First-principles data

When MgHN (P6/m) is measured, the volume is 11.87 Å³/atom (300 K, diffraction).
Q: What does AM05 give for MgHN (Ama2)?
A: The atomic volume is 10 Å3/atom.